Within r2SCAN meta-GGA, NbMoRhAl₅ (space group Pmm2) is found to have a ρ(300 K) of 98.0 micro-ohm cm.

Within DFT (PBEsol), Mo₄Pt (space group R-3m) is found to have a ρ(300 K) of 29.8 micro-ohm cm.

Zr₃NbAg₂ (space group P4/mmm) was studied in DFT (PBEsol), where its ρ(300 K) equals 49.1 micro-ohm cm.

WNi₂Au (space group P4/mmm) (lattice parameters set to WNi₂Cu values) was studied in DFT (PBEsol), where its ρ(300 K) equals 7.4 micro-ohm cm.

SrMgZrPt₂ (space group I-4m2) was studied in DFT (PBEsol), where its ρ(300 K) equals 47.1 micro-ohm cm.

Within DFT (PBEsol), Y₃ScPt₄ (space group P4/mmm) is found to have a ρ(300 K) of 15.0 micro-ohm cm.

PtAgCu (space group I4mm) was studied in DFT (PBEsol), where its ρ(300 K) equals 3.2 micro-ohm cm.

Within DFT (PBEsol), Zn2InAl2 (space group I4/mmm) is found to have a ρ(300 K) of 7.5 micro-ohm cm.

Within r2SCAN meta-GGA, TiGeSi (space group C2/c) is found to have a ρ(300 K) of 13.2 micro-ohm cm.

aluminum (space group Fm-3m) was studied in DFT (PBEsol), where its ρ(300 K) equals 2.4 micro-ohm cm. When Al (Fm-3m) is measured, the resistivity is 2.66 μΩ cm (fcc, 300 K, eddy current conductivity).

Within r2SCAN meta-GGA, TiGaAl₂ (space group I4/mmm) (lattice parameters set to ZrGaAl₂ values) is found to have a ρ(300 K) of 13.9 micro-ohm cm.

Within DFT (PBEsol), Zr₂NbC₂N (space group P-3m1) is found to have a ρ(300 K) of 20.3 micro-ohm cm.